{"compound": "ScTiPbN", "space_group": "P-3m1", "system": "P-3m1 site ordering, fraction of unlike pairs = 0%", "method": "DFT (PBEsol)", "near-Fermi-level density of states (DOS, window half-width ≈ 0.4 eV) [states/eV per atom]": 0.486}
{"compound": "Pb5Si4C3", "space_group": "Pm", "method": "LAK", "near-Fermi-level density of states (DOS, window half-width ≈ 0.4 eV) [states/eV per atom]": 0.239}
{"compound": "HgN3", "space_group": "P2_1/c", "system": "at 1.5 GPa", "method": "HSE06+D3", "length of lattice vector a [Å]": 3.569, "lattice constant b [Å]": 12.43, "lattice parameter c [Å]": 6.199, "mass per unit volume [g/cc]": 6.258, "mean distance to the closest neighbouring atom [Å]": 1.416, "minimum distance from Hg to its nearest neighbors [Å]": 2.173, "experiment": "HgN3 (P21/c): a = 3.579 Å (diffraction, on the paper's own axes)"}
{"compound": "ordered Ge0.6Sn0.4Se", "space_group": "I4/mmm", "method": "PET-OMat-S (machine-learned potential)", "formation energy per atom [eV atom⁻¹]": -0.3}
{"compound": "K2CdSnCl6", "space_group": "R3", "method": "GW (G0W0 from r2SCAN)", "calculated bandgap [eV]": 4.1}
{"compound": "W4Ta3Mo9", "space_group": "Pm-3m", "system": "+2.4% biaxial strain in the (110) plane", "method": "DFT (PBEsol)", "calculated bandgap [eV]": 0.0}
{"compound": "LaAgC", "space_group": "P4/nmm", "method": "MACE-MPA-0 (machine-learned potential)", "average volume per atom [Å3/atom]": 22}
{"compound": "ZrSPo", "space_group": "Pnma", "method": "vdW-DF2", "formation energy per atom [eV atom⁻¹]": -1.2}
{"compound": "BaMgAl3", "space_group": "I-4m2", "method": "DFT (PBEsol)", "formation energy per atom [eV atom⁻¹]": -0.2}
{"compound": "WC-type NbN", "system": "[11-20]–[1-100] shear strain: +4.5%", "method": "MVS", "calculated bandgap [eV]": 0.0, "experiment": "unstrained NbN (phase not stated): band gap = 0 eV (a metal, no gap)"}
{"compound": "antiperovskite Sr3SnO", "space_group": "Pm-3m", "system": "-3% biaxial strain parallel to (001), zero out-of-plane strain", "method": "r2SCAN meta-GGA", "total energy per atom referenced to zero strain [meV per atom]": 20.61, "mean in-plane stress σ∥ (positive = tensile) [GPa]": -4.277}
{"compound": "InCuTiCl6", "space_group": "P312", "method": "DFT (PBEsol)", "formation energy per atom [eV atom⁻¹]": -1.2}
{"compound": "Sn3InO", "space_group": "Cmcm", "method": "r2SCAN meta-GGA", "formation energy per atom [eV atom⁻¹]": -0.2}
{"compound": "BaZrO3", "space_group": "P21/m", "method": "HSE06 hybrid DFT", "mean distance between the zirconium site and the 5 closest atoms [Å]": 2.046}
{"compound": "Sn3GeTe4", "space_group": "P2/c", "system": "-3% uniaxial strain along [001]", "method": "MACE-MPA-0 (machine-learned potential)", "total energy per atom referenced to zero strain [meV per atom]": 3.326, "σ_uniaxial (tensile > 0) [GPa]": -1.087}
{"compound": "VMoNi8", "space_group": "P4/m", "system": "+1.6% uniaxial deformation along [100]", "method": "r2SCAN meta-GGA", "average volume per atom [Å3/atom]": 11}
{"compound": "MnAl2GeO6", "space_group": "R3", "method": "HSE06 hybrid DFT", "formation energy per atom [eV atom⁻¹]": -2.4}
{"compound": "Ag3Ge", "space_group": "Pm-3m", "method": "PET-OMat-S (machine-learned potential)", "formation energy per atom [eV atom⁻¹]": 0.1}
{"compound": "Mg6Si2NF", "space_group": "Fm-3m", "system": "biaxially strained by +0.8% in the (111) plane", "method": "DFT-LDA", "average volume per atom [Å3/atom]": 15}
{"compound": "ordered Hg0.6Zn0.4S", "space_group": "I-4m2", "method": "DFT (PBEsol)", "incompressibility [GPa]": 67}
{"compound": "MgMnO2", "space_group": "P2_1/m", "method": "DFT (PBEsol)", "largest on-site spin moment [μ_B]": 4.309}
{"compound": "antiperovskite Co4N", "system": "at 8 GPa", "method": "DFT-LDA", "near-Fermi-level density of states (DOS, window half-width ≈ 0.2 eV) [states/eV per atom]": 1.425, "spin polarisation in the vicinity of the Fermi level [%]": -71.41, "largest on-site spin moment [μ_B]": 1.831, "experiment": "Co4N (Pm-3m): ordered moment = 1.48 μB (film, for Co, 300 K, XMCD)"}
{"compound": "ScTiCo2", "space_group": "P4/mmm", "method": "optB86b-vdW", "near-Fermi-level density of states (DOS, window half-width ≈ 0.2 eV) [states/eV per atom]": 0.784, "mean Fermi speed [10⁵ m/s]": 2.957, "spin polarisation in the vicinity of the Fermi level [%]": 7.56, "largest on-site spin moment [μ_B]": 0.570}
{"compound": "HgZn3Se3Te", "space_group": "Imm2", "method": "HSE06 hybrid DFT", "calculated minimum direct energy gap [eV]": 0.993}
{"compound": "CH3N3O2S", "space_group": "P-1", "system": "+1% uniaxial strain along [001]", "method": "r2SCAN+rVV10", "orientationally averaged effective hole mass (harmonic average) [mₑ]": 4.809, "total energy per atom referenced to zero strain [meV per atom]": 0.033, "σ_uniaxial (tensile > 0) [GPa]": 0.072}
{"compound": "Fe4PdMn4", "space_group": "I4/mmm", "method": "DFT (PBEsol)", "remark": "doubtful", "average volume per atom [Å3/atom]": 11}
{"compound": "Cu2AlBSe4", "space_group": "I-4", "method": "r2SCAN0", "average volume per atom [Å3/atom]": 19}
{"compound": "YMn2SnSi", "space_group": "I4mm", "method": "MACE-MPA-0 (machine-learned potential)", "remark": "not the ground state", "average volume per atom [Å3/atom]": 18}
{"compound": "Mo2VSe2Te4", "space_group": "P3m1", "method": "vdW-DF2", "largest on-site spin moment [μ_B]": 1.168}
{"compound": "RbCdCl2Br", "space_group": "P4/mmm", "system": "+1% uniaxial deformation along [001]", "method": "DFT (PBEsol)", "remark": "doubtful", "orientationally averaged effective hole mass (harmonic average) [mₑ]": 0.510}
{"compound": "CuAl2-type FeGe2", "method": "rVV10", "average volume per atom [Å3/atom]": 15}
{"compound": "ScTi2Cr3", "space_group": "P4/mmm", "system": "+3.6% biaxial strain parallel to (001), zero out-of-plane strain", "method": "DFT (PBEsol)", "remark": "doubtful", "magnetic moment [μB per atom]": 0.0}